Compound & Symmetry & System & measured & Theory & Remark & Magnetic moment [μB/atom] \\
\hline
orthorhombic CoYKO3 & Imm2, orthorhombic & - & - & BLYP & - & 0.17 \\
FeCoPtNi & Pmmm & - & Fe0.25Co0.25Ni0.25Pt0.25 (alloy, Fm-3m): saturation moment per atom 1.464 μB (magnetization isotherm at 50 K) & BLYP & - & 1.36 \\
trigonal Fe2Rb2Si2O7 & P-31m, trigonal & - & - & PBE+U & - & 0.61 \\
monoclinic Mn2P2O7 & P2_1/c, monoclinic & - & - & RPBE & not the ground state & 0.91 \\
monoclinic NiCoFe2 & Cm, monoclinic & at p = 10 GPa & - & DFT (PBEsol) & - & 1.81 \\
LiAlMn4Se8 & F-43m & - & - & DFT (PBEsol) & not the ground state & 1.02 \\
trigonal VZrN2 & P-3m1, trigonal & - & - & DFT (PBEsol) & - & 0.05 \\
hexagonal VNbCrN3 & P-6, hexagonal & - & - & DFT (PBE) & - & 0.22 \\